DFT results

PdInSn (No. 131) was studied in HSE06 hybrid DFT, where its average volume per atom equals 22.2 Å3/atom. Within r2SCAN+D3(BJ), PdO₂ (No. 164) is found to have an average volume per atom of 11.2 Å3/atom. SnAgGe (No. 216) was studied in HSE06 hybrid DFT, where its average volume per atom equals 23.1 Å3/atom. chalcopyrite MgSiN₂ (+2% equibiaxial strain in (001)) was studied in DFT (PBEsol), where its average volume per atom equals 10.7 Å3/atom. Within DFT-LDA, BaMg₂Sb₂ (No. 164) is found to have an average volume per atom of 30.9 Å3/atom. In experiments on it, the volume is 31.92 Å³/atom (diffraction). Within DFT (PBEsol), AgZnVO₄ (No. 82) (+0.8% equibiaxial strain in (100)) is found to have an average volume per atom of 15.0 Å3/atom. Within vdW-DF3-opt2, GeSiC (No. 44) is found to have an average volume per atom of 14.4 Å3/atom. Within SevenNet-0 (machine-learned potential), AgAl₂O₃Cl (No. 8) is found to have an average volume per atom of 15.1 Å3/atom. Within HISS, KCl₂ (No. 12) is found to have an average volume per atom of 33.7 Å3/atom. Mg2LaHgP3 (P63/mmc) (+2.4% uniaxial strain along [11-20]) was studied in HSE06 hybrid DFT, where its average volume per atom equals 24.2 Å3/atom. Within HISS, Ni5AuAg2 (Fmm2) (remark: doubtful) is found to have an average volume per atom of 14.5 Å3/atom. Within r2SCAN meta-GGA, Ca3Ag2 (Immm) is found to have an average volume per atom of 29.2 Å3/atom. SrPb₂Te₃ (No. 164) was studied in SCAN+rVV10, where its average volume per atom equals 35.3 Å3/atom. AgMg₂GaTe₄ (No. 121) was studied in r2SCAN meta-GGA, where its average volume per atom equals 32.3 Å3/atom. Within r2SCAN+rVV10, TeCl₃ (No. 8) (under an applied pressure of 4 GPa) is found to have an average volume per atom of 24.6 Å3/atom. Within HSE06 hybrid DFT, NbNiGe (No. 129) is found to have an average volume per atom of 14.1 Å3/atom. TiVAl₂ (No. 139) was studied in r2SCAN meta-GGA, where its average volume per atom equals 15.0 Å3/atom. InBSb₂ (No. 115) (-2% uniaxial deformation along [100]) was studied in PET-OMat-S (machine-learned potential), where its average volume per atom equals 26.2 Å3/atom. CuSn₄ (No. 68) (-1% uniaxial deformation along [010]) was studied in r2SCAN meta-GGA, where its average volume per atom equals 23.8 Å3/atom. TaPd2 (Immm) (+1.2% biaxial strain in the (001) plane) was studied in HSE06 hybrid DFT, where its average volume per atom equals 15.7 Å3/atom. In experiments on unstrained TaPd2 (Immm), the volume is 15.36 Å³/atom (diffraction). SiGe (No. 12) was studied in PET-OMat-S (machine-learned potential), where its average volume per atom equals 21.9 Å3/atom. Within r2SCAN+rVV10, GeSi₃O₈ (No. 47) is found to have an average volume per atom of 8.1 Å3/atom. Within DFT (PBEsol), MgHgTe₂ (No. 31) (under an applied pressure of 3 GPa) is found to have an average volume per atom of 31.7 Å3/atom. Within HSE06 hybrid DFT, KBrCl2 (R-3m) is found to have an average volume per atom of 41.1 Å3/atom. HfTiZnIn (No. 99) was studied in PET-OMat-S (machine-learned potential), where its average volume per atom equals 18.7 Å3/atom. Ag₂HgGeS₃Te (No. 8) (-1.5% equibiaxial strain in (001)) was studied in DFT (PBEsol), where its average volume per atom equals 23.9 Å3/atom. Within DFT (PBEsol), Ba₂RuZnO₆ (No. 225) (-2% uniaxial deformation along [111]) (remark: not the ground state) is found to have an average volume per atom of 12.7 Å3/atom. Within MS2, Ti₂TaCu₆ (No. 191) is found to have an average volume per atom of 13.1 Å3/atom. Within r2SCAN+D3(BJ)-ATM, Fr2LuInI6 (Fm-3m) is found to have an average volume per atom of 48.6 Å3/atom. Ga₂NAs (No. 156) (-0.5% equibiaxial strain in (0001)) was studied in DFT-LDA, where its average volume per atom equals 16.1 Å3/atom. Within r2SCAN+D3(BJ), In2Al3P4Sb (R3m) (+2% biaxial strain in the (11-20) plane) is found to have an average volume per atom of 24.6 Å3/atom. Na₂WO₂F₄ (No. 12) was studied in PET-OMat-S (machine-learned potential), where its average volume per atom equals 16.5 Å3/atom. When Na2WO2F4 (Pbcn) is measured, the volume is 13.99 Å³/atom (diffraction).